Simulation summary

## GaAl2As2Sb (P1), germanium on the gallium site (next to 3 As and 1 Sb), 1 in 4
r2SCAN results
calculated energy of the lowest unoccupied state relative to the highest occupied state: 0.000 eV

## Li2BaCaP2 (P-3m1), rubidium on the barium site, 1 in 4
r2SCAN results
remark: doubtful
lattice parameter c: 7.885 Å

## potassium hexafluoronickelate(IV) (K2NiF6) (Fm-3m)
r2SCAN+rVV10 results
calculated energy gap: 2.5 eV

## Pt3Cu2 (P4/m)
HSE06 results
density of states N(E) averaged over approximately EF ± 0.2 eV: 0.621 states/eV per atom

## Cd4S3Se (C2/m), (0 1 0) surface, 3.9 Å film
HSE06 results
calculated smallest direct gap: 1.912 eV

## tantalum disilicide (TaSi2) (P3212), potassium on the tantalum site, 1 in 9
SG4 results
density of states N(E) averaged over approximately EF ± 0.4 eV: 0.289 states/eV per atom

## L12 Fe3Pt, gallium on the iron site, 1 in 24
HSE06 results
remark: doubtful: the cells may differ in a second way, such as a distortion that only some of them made, so their differences needn't come from the stated change
substitution energy: -2.2 eV

## La3Rh2In3 (C2/m), (0 1 0) surface, 4.8 Å film
PBEsol results
density of states N(E) averaged over approximately EF ± 0.2 eV: 0.960 states/eV per atom

## Hf3Zr3C2P2 (Cm)
HSEsol results
calculated energy gap: 0.0 eV

## ScHf2Al9 (P4/mmm), neutral boron interstitial, 24-atom cell
r2SCAN results
density of states N(E) averaged over approximately EF ± 0.4 eV: 0.348 states/eV per atom

## ScNiF5 (C2/c), neutral fluorine interstitial, 28-atom cell
r2SCAN results
remark: not the ground state
max. displacement of host atoms: 1.197 Å

## 24R-silicon carbide, copper on the silicon site (site 5 of 8), 3.12% Cu
HSE12s results
remark: doubtful: the run may have ended in a false, metastable or unconverged electronic or spin state
calculated widest band gap in the vicinity of the Fermi level: 1.249 eV
calculated energy of the lowest unoccupied state relative to the highest occupied state: 0.000 eV
total spin magnetic moment of the cell: 0.500 Bohr magnetons
highest spin moment of any atom: 0.141 Bohr magnetons
expt.: undoped SiC (24-layer polytype, R3m): band gap = 2.73 eV (optical)

## Fe2InGa3Se8 (C2)
PET-OMat-S (machine-learned potential) results
vt (polycrystal): 1.984 km/s
Debye temperature derived from elastic moduli: 222.3 K

## RbCN4HO (P-1), P substituting for C, 1 in 6
r2SCAN50 results
calculated energy of the lowest unoccupied state relative to the highest occupied state: 5.482 eV
total spin magnetic moment of the cell: 1 Bohr magnetons
highest spin moment of any atom: 0.175 Bohr magnetons

## Co4CuGa5 (P4/mmm), (1 1 0) surface, 8.0 Å film
r2SCAN+rVV10 results
remark: doubtful: it includes the strain energy of another functional's geometry
surface energy: 1.7 J/m2

## BaSrSnO4 (Cmcm)
r2SCAN results
remark: doubtful
hole effective mass (harmonic mean over directions): 1.485 m0

## YPd4Sb2 (P42/mnm)
PBEsol results
lowest zone-center optical phonon frequency (negative if imaginary): 45.69 1/cm

## BaMgAgGe2 (I-4m2), (1 0 0) surface, 4.5 Å film
r2SCAN+SOC results
remark: doubtful
density of states N(E) averaged over approximately EF ± 0.2 eV: 0.416 states/eV per atom

## MgNiPd3Ag4 (Imm2)
PBEsol results
density of states N(E) averaged over approximately EF ± 0.4 eV: 0.718 states/eV per atom
mixing energy relative to MgPd4Ag4 and MgNi4Ag4 in the I4/mmm structure: 10.18 meV atom⁻¹

## CdZn2S2Te (P3m1), neutral cadmium vacancy, 24-atom cell, from the pure elements
LDA results
remark: doubtful: it includes the strain energy of another functional's geometry
E_form: 3.0 eV

## palladium sulfate (PdSO4) (C2/c), arsenic on the oxygen site (site 2 of 2), 1 in 32
PBEsol results
substitution energy: 2.9 eV

## Fe5Co3PtNi (P4mm)
PET-OMat-S (machine-learned potential) results
C44: 111.8 GPa
Poisson's ratio νH in the Hill approximation: 0.328
polycrystalline longitudinal sound velocity: 5.221 km/s
vt (polycrystal): 2.642 km/s
Debye temperature derived from elastic moduli: 385.4 K

## Al2GaP2As (Imm2), (0 1 0) surface, 3.9 Å film
r2SCAN results
average nearest-neighbor distance: 2.305 Å
separation of the film's two opposite outermost atomic planes: 3.043 Å
minimum distance between any two atoms: 2.278 Å

## Zn4SSeTe2 (R3m), neutral tellurium vacancy (site 2 of 2), 32-atom cell, from the pure elements
r2SCAN+SOC results
remark: doubtful: it includes the strain energy of another functional's geometry
E_form: 3.4 eV